Calculations on Al2AsIn6N7 (space group Cm) (+3.38% shear deformation between [001] and [010]) with PET-OMAD-S (machine-learned potential) yield a ΔE vs. the undeformed cell of 2.291 meV/atom and a shear stress of 1.409 GPa. With revPBE, we obtain for ordered Sc0.75In0.25N (space group Cmmm) (uniaxial [001] strain of -2%) a CBM effective mass of 0.30 mₑ. Calculations on SrCuOF (space group P4/nmm) with PBE yield a mean atomic volume of 14.0 Å³/atom. Calculations on a sheet of GeI2 with PBEsol yield an average in-plane Young's modulus of the sheet of 24.90 N/m. When unstrained AsI3 (R-3) is measured, the band gap is 2.31 eV (90 K, indirect, optical absorption). Calculations on arsenic triiodide (AsI3) (space group R-3) (uniaxial ε_[1-100] = +1.6%, ε⊥ = 0) with HSE06@PBE yield a calculated bandgap energy of 2.83 eV. Calculations on Co2NiSi6 (space group C2/m) (C2/m order) with PBEsol yield a ΔEf of -0.57 eV atom⁻¹. With PBE, we obtain for titanium aluminide (TiAl) (space group P-6m2) a mean atomic volume of 16.7 Å³/atom. Calculations on arsenic pentafluoride (AsF5) (space group I4/m) with PBE+D3(BJ) yield a theoretical density of 3.429 g/cm³, a nearest-neighbor distance averaged over all atoms of 1.762 angstrom, a cell length c of 3.856 angstrom and a mean distance d_avg of the 6 nearest atoms from the As site of 1.795 angstrom. Calculations on B2GaIn2P5 (space group R3m) with PET-OMat-S (machine-learned potential) yield a C44 of 37.62 GPa, a Poisson's ratio from the Hill-averaged bulk and shear moduli of 0.285, a HV (empirical estimate) of 6.032 GPa, a polycrystalline longitudinal sound velocity of 5.640 km s⁻¹, a transverse elastic wave velocity in the polycrystal of 3.094 km s⁻¹ and an elastic Debye temperature θD of 385.3 K. With r²SCAN, we obtain for Cu5Co3 (space group P-6m2) an electronic DOS in a window of about ±0.2 eV centered on the Fermi energy of 0.715 states/eV per atom, a spin polarization ratio near the Fermi energy of -59.81 % and a maximum site-projected spin moment of 1.888 μB. With PBE, we obtain for Ta3Fe5B2 (space group P4/mbm) a net magnetic moment μ of 0.02 μB per atom. With LDA, we obtain for Sc5NiSb3 (space group P63/mcm) a calculated bandgap energy of 0.00 eV. Calculations on ClH2Lu (space group P6/mmm) with PBEsol yield a polycrystalline shear modulus in the Voigt-Reuss-Hill approximation of 28.46 GPa, a Hill-averaged Young's modulus of 74.76 GPa, a C11 of 133.7 GPa, a C12 of 40.20 GPa, a C13 of -0.86 GPa and a C33 of 268.6 GPa. Calculations on TaWC2 (space group Pmm2) (+1% biaxial strain in the (001) plane) with rSCAN yield an electronic DOS in a window of about ±0.2 eV centered on the Fermi energy of 0.609 states/eV per atom and a mean Fermi speed of 3.732 10⁵ m/s. Calculations on ordered Ge0.875Si0.125 (space group Cmm2) (-1% equibiaxial strain in (001)) with r²SCAN (remark: doubtful: the gap is so narrow that the bands may be crossed or inverted) yield a calculated minimum direct band gap of 0.130 eV. Calculations on TiWAl6 intermetallic (space group P4/mmm) with PBEsol yield a bulk modulus B0 of 132 GPa. Calculations on Al3P2As (space group Imm2) with revPBE (remark: doubtful: it includes the strain energy of another functional's geometry) yield a ΔEf of -0.58 eV atom⁻¹. With PBE, we obtain for IrNiCu2 (space group Pmm2) an electronic DOS in a window of about ±0.2 eV centered on the Fermi energy of 1.201 states/eV per atom, a mean Fermi speed of 2.414 10⁵ m/s, an orientationally averaged unscreened plasma frequency of 4.776 eV and a ρ0λ averaged over transport directions of 7.801 10⁻¹⁶ Ω m². Experiment gives CrSb (hexagonal, P63/mmc) an ordered moment of 2.7 μB (for Cr, neutron diffraction). Calculations on NiAs-type chromium antimonide (space group P63/mmc) (ferromagnetic (0001) planes stacked antiferromagnetically) with SCAN yield a maximum site-projected spin moment of 3.127 μB. Calculations on SnSi3C4 (space group P3m1) with GFN1-xTB (tight binding) yield a mean atomic volume of 11.7 Å³/atom. With PBEsol, we obtain for O6Si2Ti (space group C222) (biaxially strained by -2.25% in the (100) plane, cell otherwise fixed) (remark: doubtful) a ΔE vs. the undeformed cell of 12.91 meV/atom. In the lab, PbS0.5Se0.5 (alloy, Fm-3m) at ambient pressure shows a band gap of 0.33 eV (300 K). With PBE0, we obtain for ordered PbS0.5Se0.5 (space group R-3m) (under 4.5 GPa) (remark: doubtful: the step to a band edge, which was taken from another method's bands, may not hold here) a calculated bandgap energy of 0.98 eV. With PBEsol, we obtain for CN2Ta3 (space group Amm2) (+1% equibiaxial strain in (010)) a mean atomic volume of 11.6 Å³/atom. With PET-MAD-S 1.6 (machine-learned potential), we obtain for CSi7 (space group P3m1) a mean atomic volume of 17.6 Å³/atom. With PBE, we obtain for TaVN2 (space group P3m1) (-1% biaxial strain in the (0001) plane) a perpendicular strain ε⊥ along the (0001) normal of 0.807 %. With rigid-ion Morse (force field), we obtain for MnTiO3 (space group R3c) (+3% biaxial strain in the (0001) plane) a ΔE vs. the undeformed cell of 20.94 meV/atom and an average in-plane stress (tensile positive) of 10.04 GPa. With PBEsol, we obtain for cementite-type tricobalt carbide (uniaxial ε_[100] = -3.6%, ε⊥ = 0) an electronic DOS in a window of about ±0.4 eV centered on the Fermi energy of 1.091 states/eV per atom, a spin polarization ratio near the Fermi energy of -44.24 %, a maximum site-projected spin moment of 0.935 μB and a σ (uniaxial, tension positive) of -19.21 GPa. Calculations on GeHfO8Ti2 (space group Pmm2) with LDA yield a calculated bandgap energy of 2.10 eV. Calculations on the calcium palladium oxide Ca4PdO6 (space group R-3c) (-1.2% equibiaxial strain in (0001)) with PBE yield a harmonic average of the effective mass of holes over crystal directions of 1.924 mₑ, a ΔE vs. the undeformed cell of 2.555 meV/atom and an average in-plane stress (tensile positive) of -2.411 GPa. With PBEsol, we obtain for ordered Ga1.5Al0.5O3 (space group R32) (R32 atomic arrangement with 38% mixed pairs) a ΔEf of -2.22 eV atom⁻¹. With PBE, we obtain for a sheet of SnS2 a calculated minimum direct band gap of 1.751 eV. As measured, unstrained MnAu2 (tetragonal, I4/mmm) has a saturation moment per atom of 1.16 μB (in a saturating field, field-induced ferromagnetic state, extrapolated to infinite field and 0 K, magnetization). With vdW-DF-cx, we obtain for MnAu2 intermetallic (space group I4/mmm) (+2.4% equibiaxial strain in (001)) a net magnetic moment μ of 1.34 μB per atom.